Calculated properties

Calculations on SbP3O9 [Cc] with r2SCAN yield an electronic permittivity of 2.71, a lowest optical vibration at Γ of 44 cm⁻¹, a highest vibration at Γ, with the longitudinal shift of 1328 cm⁻¹ and a mean frequency of the polar vibrations of 109 cm⁻¹.
Calculations on Pt₃Ru [P4/nmm, tetragonal] with r2SCAN yield a root-mean-square Fermi velocity of 4.42 10⁵ m/s, a plasma frequency along a of 7.64 eV, a plasma frequency along b of 7.64 eV and a plasma frequency along c of 4.82 eV.
With r2SCAN, with independent particles, we obtain for Cr₂Ti [Fd3̄m, cubic] a film's extinction coefficient k at 193 nm of 2.36, a film's refractive index n at 193 nm of 0.84 and a thickness for an optical density of 3 at 193 nm of 48 nm.
With PET-MAD, in a cluster expansion on structures that the potential relaxed and DFT didn't, we obtain for La₅AsS₄ [I4/mmm, tetragonal] (pair: As S) a share of antisites at 1000 K by a learned potential's cluster expansion of 80 % and an ordering energy by a learned potential's cluster expansion of -7 meV per atom.
With isotropic Eliashberg theory in r2SCAN, we obtain for BaErCd4 [P6/mmm] a superconducting temperature by isotropic Eliashberg theory in r2SCAN of 0.8 K.
Calculations on Ca2Al2O5 [Ima2] with r2SCAN yield a Debye mean of the sound speeds of 5.47 km/s, a highest sound speed in any direction of 9.37 km/s, a lowest sound speed in any direction of 4.03 km/s, an acoustic impedance of a polycrystal of 30.7 MRayl and a least lattice thermal conductivity at 300 K by Cahill's model of 1.48 W/(m K).
Calculations on the (130) surface of LiMg2Ag2 [Cmcm] with r2SCAN yield a surface energy of 0.90 J/m2.
With HSE06, we obtain for 4H-ZnS [P63mc] a highest vibration at Γ, without the longitudinal shift, in HSE06 of 340 cm⁻¹, a scattering efficiency of the strongest Raman line between 150 and 450 cm⁻¹ in HSE06 of 6.8 10⁻⁹ per cm and steradian, a scattering efficiency of all the Raman lines between 150 and 450 cm⁻¹, longitudinal ones aside, in HSE06 of 14.8 10⁻⁹ per cm and steradian, a share of the strongest Raman line between 150 and 450 cm⁻¹ in the spectrum's area, in HSE06 of 37 % and a strongest Raman line between 150 and 450 cm⁻¹ in HSE06 of 274 cm⁻¹. When ZnS (F-43m) is measured, the highest zone-centre phonon is 276.9 cm⁻¹ (inelastic neutron scattering at room temperature).